With PBEsol+DMFT, we obtain for tetragonal Rh6CoNi in P4/mmm (1/1 superlattice) a largest persistent d-electron local moment in the paramagnet of 0.931 μB, a max. d-shell μ_inst of 1.734 μB and a quasiparticle mass renormalisation of 1.557. Calculations on orthorhombic Co4Pt2Cu3Ni3 in Pmm2 (1/1 superlattice) with TM (remark: doubtful: it includes the strain energy of another functional's geometry) yield a formation enthalpy of 0.05 eV per atom. With PBEsol, we obtain for orthorhombic CrFeIrPt in Pmm2 (1/1 superlattice) (remark: not the ground state; doubtful) a formation enthalpy of -0.17 eV per atom. With PBEsol, we obtain for CsBiS2 in R3m a reciprocal of the direction-averaged inverse hole effective mass of 1.379 m_0. Calculations on orthorhombic YLuBiO2 in Cmmm (1/1 superlattice) with LDA yield a N(E) within ~0.4 eV of E_F of 0.114 states/eV per atom. Calculations on tetragonal Ta8MnFeP2 in P4/m (2/2 superlattice) with PBEsol yield a formation enthalpy of -0.43 eV per atom. Calculations on monoclinic U2SbAsSe2 in P21/m (2/2 superlattice) with HSE06 yield a net magnetic moment μ of 0.91 μ_B/atom. With HSE06, we obtain for tetragonal K2Na2PoTe in P4mm (1/1 superlattice) a median energy of optical excitations of 5.327 eV. Calculations on InBiTe2 in R-3m with N12 yield an average volume per atom of 33.3 Å³ per atom. With PBEsol, we obtain for InGaAl2Sb2As2 in P222 (2 + 2 superlattice) an average volume per atom of 21.6 Å³ per atom. With HSE06+D3, we obtain for trigonal ordered Si0.5Ge0.5S2 in P-3m1 (1/1 superlattice) an average volume per atom of 19.1 Å³ per atom. Calculations on rhombohedral Ir3Rh3Sn2 in R-3m (1/1 superlattice) with PET-OMAD-S (machine-learned potential) yield a G_H of 105.4 GPa, a polycrystalline Young's modulus (Hill) of 278.4 GPa, a VRH Poisson's ratio of 0.321, an isotropic aggregate V_P of 5.081 km s⁻¹, a polycrystalline transverse sound velocity of 2.608 km s⁻¹ and a Debye characteristic temperature from elastic data of 352.3 K. With PBEsol, we obtain for tetragonal rutile tin dioxide an average volume per atom of 12.2 Å³ per atom. Experiment gives it a volume of 11.91 Å³/atom (diffraction). With PBEsol, we obtain for monoclinic Zn2SiGeP4 in Pm (1/1 superlattice) an average volume per atom of 19.4 Å³ per atom. With SevenNet-0 (machine-learned potential), we obtain for HfPtCo4 in F-43m a bulk modulus B of 205 GPa. Calculations on orthorhombic Mn2FeCo in Amm2 (1/1 superlattice) with revTPSS yield a N(E) within ~0.4 eV of E_F of 1.300 states/eV per atom. Calculations on rhombohedral K2TaNbO6 in R3m (1/1 superlattice) with PBEsol yield an average volume per atom of 12.7 Å³ per atom. With rMS-RPBEl, we obtain for orthorhombic ordered Hf1.5Ti1.5Al in Pmm2 (1/1 superlattice) a N(E) within ~0.4 eV of E_F of 0.920 states/eV per atom. Calculations on Fe3Co3Pt2 in P21/m (2 + 2 superlattice) with PET-OMat-S (machine-learned potential) yield a G_H of 110.3 GPa, a polycrystalline Young's modulus (Hill) of 280.0 GPa, a VRH Poisson's ratio of 0.269, an isotropic aggregate V_P of 5.147 km s⁻¹, a polycrystalline transverse sound velocity of 2.893 km s⁻¹ and a Debye characteristic temperature from elastic data of 423.8 K. With PBEsol, we obtain for hexagonal HfZrCN in P-6m2 (2/2 superlattice) a N(E) within ~0.4 eV of E_F of 0.288 states/eV per atom. With r2SCAN+D3(BJ), we obtain for monoclinic ordered Zr0.5Ti0.5Te2 in P2/m a formation enthalpy of -0.93 eV per atom. With r²SCAN, we obtain for cubic LaYOs4 in F-43m (1/1 superlattice) a N(E) within ~0.4 eV of E_F of 1.052 states/eV per atom and a maximum zone-centre vibrational frequency of the computational cell of 194.5 cm^-1. Calculations on monoclinic CuPtCo2O4 in P2/m (1/1 superlattice) with PBEsol+DMFT yield a theoretical band-gap energy of 0.00 eV. Calculations on monoclinic MgCuAgSnTe4 in P2 (2/2 superlattice) with LDA (remark: doubtful: it includes the strain energy of another functional's geometry) yield a formation enthalpy of -0.16 eV per atom.